DFT results

* V3Se4 (C2/m), biaxial ε∥ = +1%, (001) plane: GGA-PBEsol cell volume per atom 17 A^3/atom [observed: unstrained V3Se4 (C2/m): volume = 18.24 Å³/atom (diffraction)]